Simulation summary

GGA-PBEsol predicts that indium(II) telluride (space group #225) has a unit cell dimension a of 6.161 Å, a theoretical density of 6.885 g/cc, an avg. NN distance r_NN of 3.081 Å, a d_min(In–first shell) of 3.081 Å and a maximum distance from In to its first-shell neighbors of 3.081 Å. As measured, it has a = 6.154 Å (NaCl type, metastable, retained from high pressure, X-ray powder diffraction). As measured, InTe (I4/mcm) has a density of 6.29 g/cm³ (298 K).

PBE+U gives SrCr4O9 (space group #59) a unit cell dimension a of 3.862 Å, a length of lattice vector b of 14.20 Å and a cell length c of 6.019 Å.

GGA-PBEsol predicts that SrZrO3 (space group Pnma) has a unit cell dimension a of 5.816 Å, a length of lattice vector b of 8.163 Å, a cell length c of 5.758 Å, a theoretical density of 5.512 g/cc, an avg. NN distance r_NN of 2.173 Å and a d_min(Zr–first shell) of 2.093 Å. Experimentally, it has a = 5.796, b = 5.817, c = 8.205 Å (orthorhombic perovskite, 295 K, Pbnm setting, powder XRD, on the paper's own axes) and a density of 5.48 g/cm³.

GGA-PBE gives NiZnSn2 (space group P-3m1) a unit cell dimension a of 4.241 Å, a cell length c of 5.071 Å, a theoretical density of 7.600 g/cc, an avg. NN distance r_NN of 2.600 Å, a d_min(Ni–first shell) of 2.535 Å and a maximum distance from Ni to its first-shell neighbors of 2.664 Å.